First-principles data

Crystal & Symmetry & Case & Theory & Remark & Result & measured \\
\hline
AlBNAs & R3m & - & PET-MAD-S 1.6 (machine-learned potential) & - & elastic constant C$_{44}$ 79.98 GPa & - \\
Ge5Si & Imm2 & - & PBEsol & - & hole effective mass m$_{h}$* harmonically averaged over directions 0.061 m₀ & - \\
MoSTe & R3m & (0001)-plane biaxial strain: +3% & GW (G₀W₀@PBE) & - & theoretical lowest direct bandgap 1.495 eV & - \\
In₄S₂SeTe & - & atomically thin sheet & B3LYP+D3(BJ)-ATM & doubtful & electron affinity 3.98 eV & - \\
Ir$_{2}$CoPtAl$_{4}$ & Cmmm & - & PBEsol & - & ΔH$_{f}$ -0.85 eV per atom & - \\
TiC & P6$_{3}$mc & - & PBE & - & DOS near E$_{F}$ (about ±0.2 eV) 0.123 states/eV per atom & - \\
Co & Fm-3m & - & optB86b-vdW & - & volume per atom 10.6 Å³ per atom & volume 11.13 Å³/atom (291 K, diffraction) \\
CoGa2 & P4/mmm & on the lattice of AgGa2 & PBE & - & theoretical band gap 0.00 eV & - \\
WMoO6 & P4mm & - & HSE06 & - & theoretical lowest direct bandgap 1.202 eV & - \\
GeSi$_{2}$C$_{2}$Sn & Cm & (100)-plane biaxial strain: -0.75% & PET-OMat-S (machine-learned potential) & - & volume per atom 15.2 Å³ per atom & - \\
LaFeSi & P4/nmm & +0.5% uniaxial strain along [110] & PBEsol & - & lattice parameter along the a axis 4.055 angstrom; cell length c 7.006 angstrom; density 6.423 g/cc; average distance from each atom to its closest neighbor 2.533 angstrom; distance from lanthanum to the closest atom in its first coordination shell 2.984 angstrom; longest La bond length in the first coordination shell 3.289 angstrom & unstrained LaFeSi (PbFCl type, P4/nmm): a = 4.062, c = 7.179 Å \\
Ru$_{3}$CoAl$_{6}$ & P3m1 & - & PBEsol & - & volume per atom 14.8 Å³ per atom & - \\
ordered Hf$_{0.5}$Ti$_{0.5}$Te$_{2}$ & P-4m2 & - & PBE & - & density 7.055 g/cc; average distance from each atom to its closest neighbor 2.862 angstrom; lattice parameter along the a axis 4.914 angstrom; cell length c 7.180 angstrom; ⟨d$_{NN}$⟩ (Te site, 2-fold coordination) 2.862 angstrom & - \\
LiPb & Fdd2 & - & PBEsol & - & DOS near E$_{F}$ (about ±0.4 eV) 0.336 states/eV per atom & - \\
WRu & P-6m2 & - & r2SCAN & without LO-TO splitting & top zone-centre optical mode 158 1/cm & - \\
Mn$_{2}$PtPd & Pmmm & - & MACE-MPA-0 (machine-learned potential) & not the ground state & lowest optical phonon frequency at Γ (imaginary shown as negative) 104.3 1/cm & - \\
AlInPAs & R3m & - & GFN1-xTB (tight binding) & - & volume per atom 23.7 Å³ per atom & - \\
Mn$_{2}$CoPdSb$_{2}$ & R3m & - & PET-OMat-S (machine-learned potential) & - & ΔH$_{f}$ -0.18 eV per atom & - \\
ordered Ga$_{0.2}$Al$_{0.8}$Sb & Cm & (100)-plane biaxial strain: +2.4% & PBE & - & volume per atom 31.2 Å³ per atom & - \\
K$_{2}$TeBrF$_{6}$ & Fm-3m & 4 GPa & LDA & - & DOS near E$_{F}$ (about ±0.2 eV) 0.294 states/eV per atom & - \\
CaCu5-type YCo$_{5}$ & - & - & vdW-DF-C09 & - & total magnetic moment per atom 1.09 μB per atom & saturation moment per atom 1.37 μB (CaCu5 type, 1.4 K) \\
LiTaS$_{3}$ & R3c & - & r2SCAN & doubtful & relative permittivity ε$_{r}$ (electronic contribution, averaged over directions) 11.71; n$_{∞}$ (orientational average) 3.422 & - \\
PtTe$_{2}$ & P-3m1 & (10-10)-plane biaxial strain: +1% & rev-vdW-DF2 & without LO-TO splitting & top zone-centre optical mode 164 1/cm & - \\
YTaO4 & P21 & +3.38% shear strain between [001] and [010] & PBE0@PBE & - & theoretical band gap 5.73 eV & unstrained YTaO4 (phase not stated): optical gap 5.2 eV (luminescence excitation spectrum) \\